First-principles data

PbSbO2I (Cmcm, orthorhombic) by DFT (r2SCAN) -> direction-averaged optical dielectric constant 6.197, static refractive index n(0) averaged over directions 2.489
Ga2AlBP4 (Amm2), -1.5% uniaxial strain along [010] by r2SCAN+D4 (remark: doubtful) -> direction-averaged optical dielectric constant 9.236, static refractive index n(0) averaged over directions 3.039
ordered K0.25Rb0.75TlS (P3m1, trigonal) by DFT (PBEsol) -> direction-averaged optical dielectric constant 5.748, static refractive index n(0) averaged over directions 2.398
MgCu2HfTe4 (I-42m), -2% biaxial strain in the (001) plane by DFT (PBEsol) (remark: doubtful) -> direction-averaged optical dielectric constant 10.47, static refractive index n(0) averaged over directions 3.235
Pb3ZnSTe2Se (Pm, monoclinic), [001] axis strained by +2.4%, remaining dimensions unchanged by DFT (PBEsol) (remark: doubtful) -> direction-averaged optical dielectric constant 15.61, static refractive index n(0) averaged over directions 3.951
RbK2LaBr6 (R3, rhombohedral), ε_biax = +0.5% in the (0001) plane by r2SCAN+D3(BJ) -> direction-averaged optical dielectric constant 2.545, static refractive index n(0) averaged over directions 1.595, Δn (ne − no) -0.003
ordered CdSi0.5Ge0.5N2 (I-4, tetragonal) by DFT (PBEsol) -> direction-averaged optical dielectric constant 6.255, static refractive index n(0) averaged over directions 2.501
Ba2SnPbO6 (R3, rhombohedral) by DFT (r2SCAN) -> direction-averaged optical dielectric constant 4.126, static refractive index n(0) averaged over directions 2.031, Δn (ne − no) -0.128
ZnSiSbAs (I2_12_12_1, orthorhombic) by DFT (r2SCAN) (remark: doubtful) -> direction-averaged optical dielectric constant 13.05, static refractive index n(0) averaged over directions 3.613
Cs2ThBr5I (I4mm, tetragonal) by DFT (PBEsol) -> direction-averaged optical dielectric constant 3.368, static refractive index n(0) averaged over directions 1.835, Δn (ne − no) 0.026
Rb3TlCl4 (I4/mmm, tetragonal), ε_biax = -3% in the (100) plane by DFT (PBEsol) -> direction-averaged optical dielectric constant 2.983, static refractive index n(0) averaged over directions 1.727
CsAgSe (P4/nmm, tetragonal) by SG4 (remark: doubtful) -> direction-averaged optical dielectric constant 6.900, static refractive index n(0) averaged over directions 2.627
K2BaMo2O8 (R-3m, rhombohedral) by r2SCAN+D3(BJ)-ATM -> direction-averaged optical dielectric constant 2.940, static refractive index n(0) averaged over directions 1.715, Δn (ne − no) -0.053
Ca2In4S7O (R3m, rhombohedral) by r2SCAN+D3(BJ)-ATM -> direction-averaged optical dielectric constant 5.413, static refractive index n(0) averaged over directions 2.327
Ba4SbBr5 (Immm, orthorhombic) by DFT (PBEsol) (remark: doubtful) -> direction-averaged optical dielectric constant 4.440, static refractive index n(0) averaged over directions 2.107
LiClF6 (R-3) by DFT (PBEsol) -> direction-averaged optical dielectric constant 2.059, static refractive index n(0) averaged over directions 1.435, Δn (ne − no) 0.082
MgZn5S4Te2 (Cm, monoclinic) by DFT (PBEsol) (remark: doubtful) -> direction-averaged optical dielectric constant 6.729, static refractive index n(0) averaged over directions 2.594
Al2Sn2Si2O11 (P-1, triclinic) by r2SCAN+D3(BJ) -> direction-averaged optical dielectric constant 2.759, static refractive index n(0) averaged over directions 1.661
AgBC4P4 (P-43m, cubic) by AM05 -> direction-averaged optical dielectric constant 3.706, static refractive index n(0) averaged over directions 1.925, Δn (ne − no) 0.000
SnSe2 (C222_1, orthorhombic) by DFT (PBEsol) (remark: doubtful) -> direction-averaged optical dielectric constant 8.588, static refractive index n(0) averaged over directions 2.930 [lab value: SnSe2 (P-3m1): electronic permittivity = 9.4 (along c), refractive index = 3.26 (at 589 nm, middle principal value)]
ordered Sn0.25Ge0.75Se2 (C2, monoclinic) by DFT (PBEsol) (remark: doubtful) -> direction-averaged optical dielectric constant 8.163, static refractive index n(0) averaged over directions 2.857
Ca3SrTa2O9 (P63/m) by DFT (PBEsol) -> direction-averaged optical dielectric constant 3.658, static refractive index n(0) averaged over directions 1.913, Δn (ne − no) -0.137
K2PdSe2 (Immm, orthorhombic) by DFT (PBEsol) (remark: doubtful) -> direction-averaged optical dielectric constant 6.679, static refractive index n(0) averaged over directions 2.584
ordered Mg1.5Zn0.5GeO4 (Cm, monoclinic) by DFT (r2SCAN) -> direction-averaged optical dielectric constant 3.615, static refractive index n(0) averaged over directions 1.901
HfZr2SiO8 (I-42m, tetragonal) by r2SCAN+D3(BJ) -> direction-averaged optical dielectric constant 4.526, static refractive index n(0) averaged over directions 2.127, Δn (ne − no) -0.076
Cs3AgAuCl2Br3 (I4mm, tetragonal) by DFT (r2SCAN) -> direction-averaged optical dielectric constant 3.068, static refractive index n(0) averaged over directions 1.752
SrPbHf2S5O (Imm2, orthorhombic) by DFT (r2SCAN) (remark: doubtful) -> direction-averaged optical dielectric constant 7.807, static refractive index n(0) averaged over directions 2.794
BeZn3Te4 (P-4m2, tetragonal), ε_biax = -1.2% in the (100) plane by r2SCAN+D3(BJ)-ATM -> direction-averaged optical dielectric constant 7.589, static refractive index n(0) averaged over directions 2.755
ordered BeGeP1.5Sb0.5 (C2, monoclinic) by DFT (PBEsol) (remark: doubtful) -> direction-averaged optical dielectric constant 12.95, static refractive index n(0) averaged over directions 3.598
SnB2O3Br2 (P31m, trigonal) by DFT (r2SCAN) (remark: doubtful) -> direction-averaged optical dielectric constant 6.194, static refractive index n(0) averaged over directions 2.489
MgTiRhTl (F-43m, cubic) by DFT-LDA (remark: doubtful) -> direction-averaged optical dielectric constant 26.39, static refractive index n(0) averaged over directions 5.137
tetragonal LaOF (P4/nmm) by DFT (r2SCAN) -> direction-averaged optical dielectric constant 3.381, static refractive index n(0) averaged over directions 1.839, Δn (ne − no) -0.109